CdGeP₂ chalcopyrite; r2SCAN meta-GGA; formation enthalpy -0.16 eV/atom [measured: formation enthalpy = -97.2 kJ/mol]
CaNbSi2O7 (space group C2), neutral O vacancy (site 2 of 4), 33-atom cell; r²SCAN+D3(BJ)-ATM; N(E) within ~0.4 eV of EF 0.371 states/eV per atom
tetragonal SrMg₂Y (space group P4/mmm), neutral V_Sr, 32 atoms per supercell, pure elements as reference; BEEF-vdW (remark: doubtful: it includes the strain energy of another functional's geometry); formation enthalpy 1.72 eV
tetragonal Zr₆TiV₃Ag₂ (space group I4mm); GGA-PBEsol (remark: doubtful: the cell and its end members may not have kept one structure); alloy formation enthalpy from the P4/mmm parent compounds Zr₃Ti₂Ag and Zr₃V₂Ag 3.295 meV atom⁻¹
tetragonal CaRhAsF (space group P4/nmm); HSE06 hybrid DFT; N(E) within ~0.2 eV of EF 0.344 states/eV per atom
monoclinic ZrTaW₂C₄ (space group P2₁/m), (010)-oriented surface, 7.8 Å thick layer; r²SCAN+D3(BJ)+SOC (remark: doubtful: it includes the strain energy of another functional's geometry); surface energy γ 3.49 J/m²
orthorhombic Ga₃BP₄ (space group Amm2); r²SCAN-L; formation enthalpy -0.24 eV/atom
hexagonal Sr₂Mg₆Sn₃ (space group P6̄2m); GGA-PBEsol; elastic modulus C33 80.01 GPa; elastic modulus C44 21.68 GPa; νH 0.236; longitudinal wave velocity of the polycrystalline aggregate 4.296 km s⁻¹; vt (polycrystal) 2.525 km s⁻¹; Debye temperature ΘD from the average sound velocity 276.0 K
monoclinic Pd₆Cu₂Ge (space group C2/m); r2SCAN meta-GGA; N(E) within ~0.4 eV of EF 0.518 states/eV per atom
orthorhombic Mg₂Au₃Ag₃ (space group Immm); GGA-PBEsol; lowest Γ-point phonon frequency excluding acoustic modes (imaginary reported as negative) 21.49 cm^-1
trigonal RuCoCu₂Al₆ (space group P3m1), (112̄0)-oriented surface, 6.1 Å thick layer; WC; N(E) within ~0.2 eV of EF 0.550 states/eV per atom
hexagonal Ru₃Ga (space group P6₃/mmc); LAK; formation enthalpy 0.02 eV/atom
trigonal CoNiCu₂ (space group P3m1), (112̄0)-oriented surface, 6.2 Å thick layer; EAM (force field); surface energy γ 1.92 J/m²
monoclinic RbGeF₂Cl (space group P2₁/m); r²SCAN-L (remark: doubtful: it includes the strain energy of another functional's geometry); formation enthalpy -2.16 eV/atom
rhombohedral CaCuF₆ (space group R3̄), neutral V_Ca, 32 atoms per supercell, pure elements as reference; r2SCAN meta-GGA; formation enthalpy 13.77 eV
orthorhombic CaIrInGa₂Al (space group Pmma), Sr_Ca, 1 out of 4; PET-OMAD-S (machine-learned potential); energy of substitution 0.12 eV
tetragonal Zr₅Ru₄Ni (space group P4/mmm), (101)-oriented surface, 9.5 Å thick layer; GGA-PBEsol (remark: doubtful); N(E) within ~0.2 eV of EF 0.836 states/eV per atom
rhombohedral NiTiO₃ (space group R3c); r²SCAN+rVV10 (remark: not the ground state); calculated maximum bandgap in the neighbourhood of the Fermi energy 2.000 eV; calculated electronic gap between occupied and empty levels 2.000 eV
hexagonal Zr₅AgSn₃ (space group P6₃/mcm), neutral V_Ag, supercell of 36 atoms; GGA-PBEsol; N(E) within ~0.4 eV of EF 0.739 states/eV per atom
rhombohedral Ag₂ZrCl₆ (space group R3̄); mBEEF (remark: doubtful: it includes the strain energy of another functional's geometry); formation enthalpy -1.41 eV/atom
monoclinic YRu₂CP (space group C2/c), Ca_Y, 1 out of 6; r²SCAN+SOC (remark: doubtful: it includes the strain energy of another functional's geometry); energy of substitution 1.03 eV
tetragonal Bi₃O₄Cl (space group P4/mmm); GGA-PBEsol; mean atomic volume 17.1 Å³ per atom [measured: Bi3O4Cl (C2/c): volume = 18.66 Å³/atom (293 K, diffraction)]
orthorhombic Mg₈Au₃Sn₂ (space group Cmmm), (010)-oriented surface, 13.7 Å thick layer; TM; N(E) within ~0.2 eV of EF 0.498 states/eV per atom
orthorhombic InB₃P₂As₂ (space group Amm2), Cd_In, with 25% cadmium; r2SCAN meta-GGA; N(E) within ~0.4 eV of EF 0.084 states/eV per atom